First-principles data

Compound, Symmetry, System, measured, Functional, Remark, Result
Hg4 S1 Se1 Te2, P4/mmm, -, -, SevenNet-l3i5 (machine-learned potential), -, min. optical phonon freq. at Γ (imag. as negative) -68.73 1/cm
Re1 S4 W1, -, sheet, -, vdW-DF-cx, -, E_f -0.69 eV/atom
Co1 Pt2 Si6, I4/mmm, -, -, r2SCAN meta-GGA, doubtful: it includes the strain energy of another functional's geometry, E_f -0.44 eV/atom
Ga2 In2 P3 Sb1, Amm2, -, -, PET-OMAD-S (machine-learned potential), without LO-TO splitting, top zone-centre optical mode 323 1/cm
Co1 Ni2 Pd1, I-4m2, in the CoNi2Cu lattice, -, GGA-PBEsol, -, "ħω_p,c 5.927 eV; orientationally averaged ρλ figure of merit 5.871 10⁻¹⁶ Ω m²; basal-plane ρλ 5.433 10⁻¹⁶ Ω m²; out-of-plane (c-axis) ρλ product 7.002 10⁻¹⁶ Ω m²"
K1 La1 O4 Ti1, P4/nmm, "biaxial ε∥ = +1.6%, (001) plane", unstrained K1 La1 O4 Ti1 (P4/nmm): band gap = 4.09 eV (powder), HSE06 hybrid DFT, -, computed smallest direct gap 4.191 eV
delta′-NbN, -, -, -, r2SCAN meta-GGA, doubtful, average band velocity magnitude at EF 4.581 10⁵ m/s
HfSi2O6, C222, -, -, GGA-PBE, -, electron band mass 0.58 m_e
Cl4 Zr1, P2/c, -, -, PBE+D3(BJ), doubtful, electron band mass 3.20 m_e
Zn2SeTe, P3m1, -, -, DFT-LDA, -, incompressibility 63 GPa
Hg6 S1 Se5, R3, -, -, Stillinger-Weber (force field), without LO-TO splitting, top zone-centre optical mode 328 1/cm
Al5 As2 P3, R3m, -, -, PET-OMat-S (machine-learned potential), -, shear modulus (VRH average) 43.71 GPa; E_Hill 109.9 GPa; C11 141.5 GPa; C12 46.96 GPa; C13 37.61 GPa; C33 152.5 GPa
Al2 Ga1 In1 Se3 Te1, -, sheet, -, PBE0@PBE, -, computed Eg 3.23 eV
PtSe2, -, "sheet, +1.5% biaxial strain in its plane", -, GGA-PBE, -, VBM depth below vacuum 5.70 eV
ZrTa2C2Si, P-3m1, -, -, r2SCAN meta-GGA, doubtful: it includes the strain energy of another functional's geometry, E_f -0.63 eV/atom
Ga5 In1 N6, P4/mmm, -, -, PET-MAD-S 1.6 (machine-learned potential), -, E_f -0.11 eV/atom